According to rev-vdW-DF2, Mn2CoAl (space group F-43m) (+1.5% equibiaxial strain in (110)) has a net magnetization of 1.8 μ_B/atom. Measurements on unstrained Mn2CoAl (F-43m) find a saturation moment per atom of 0.515 μB (polycrystal, 5 K, SQUID VSM magnetisation).
According to DFT-r2SCAN, ZrSnSi2CGe3 (space group Cm) has a Zr-site bond distance averaged over the first neighbor shell of 2.236 Å.
According to rev-vdW-DF2, Ta5V (space group P4/mmm) has a density of electronic states g(E) within roughly 0.2 eV on either side of the Fermi level of 1.465 states/eV per atom.
According to r2SCAN+D3(BJ)-ATM+SOC, Sr2SbAsH2 (space group Pm) has a calculated band gap of 0.4 eV.
According to DFT-r2SCAN, Pb4Hg2S3Se3 (space group C2/m) has a ρ_calc of 8.272 g/cm³, a mean distance to the closest neighbouring atom of 2.849 Å, a unit-cell edge length a of 7.350 Å, a unit-cell parameter b of 12.45 Å, a c-axis length of 7.346 Å and a lattice parameter β (conventional cell) of 111.1 deg.
At the rMS-RPBEl level, potassium bismuth sulfide (KBiS2) (space group P-3m1) shows a calculated band gap of 1.4 eV. As measured, KBiS2 (R-3m) has a band gap of 1.55 eV (powder, diffuse reflectance).
According to r2SCAN+rVV10, strontium zirconate (SrZrO3) (space group R-3) has a calculated band gap of 5.3 eV.
At the HISS level, TlGa4AlP6 (space group P3m1) shows an average electron effective mass of 0.34 mₑ.
According to DFT-HSE06, ZrNbAlC (space group P-3m1) has a calculated band gap of 0.0 eV.
At the r2SCAN+D3(BJ) level, ordered Cs0.75K0.25H (space group Pm-3m) shows a V/N of 30 A^3/atom.
According to DD-RSH-CAM, Rb2HfClBr5 (space group I4mm) has a calculated minimum direct band gap of 5.989 eV.
According to PET-OMat-S+D3(BJ) (machine-learned potential), CuGa3As2Te2 (space group P-4m2) (+1% (110) biaxial strain, out-of-plane dimension fixed) has a lowest zone-center optical phonon frequency (negative if imaginary) of 49.79 cm⁻¹.
At the r2SCAN+D3(BJ) level, SiSe (space group Cmc21) shows a unit-cell edge length a of 3.501 Å, a unit-cell parameter b of 14.05 Å, a c-axis length of 3.962 Å, a ρ_calc of 3.648 g/cm³, a mean distance to the closest neighbouring atom of 2.298 Å and an average distance from Si to its 4 nearest neighbors of 2.329 Å.
According to DFT-r2SCAN, LaCu4In (space group F-43m) has a unit-cell edge length a of 7.362 Å, a ρ_calc of 8.454 g/cm³, a mean distance to the closest neighbouring atom of 2.730 Å, a minimum distance from La to its nearest neighbors of 3.056 Å and a d_max from La to its first coordination shell of 3.188 Å.
At the DFT-PBEsol level, CGeSi8 (space group R3m) shows a density of electronic states g(E) within roughly 0.2 eV on either side of the Fermi level of 0.094 states/eV per atom, a GH of 56.52 GPa, a VRH Young's modulus of 141.8 GPa, an elastic constant C11 of 162.8 GPa, an elastic constant C12 of 60.69 GPa and an elastic constant C13 of 50.44 GPa.
At the DFT-PBEsol level, CaAuSb (space group P63mc) (uniaxial [1-100] strain of -1.2%) shows a density of electronic states g(E) within roughly 0.2 eV on either side of the Fermi level of 0.061 states/eV per atom, an E_strain of 0.962 meV per atom and an applied uniaxial stress (σ > 0 for tension) of -1.095 GPa.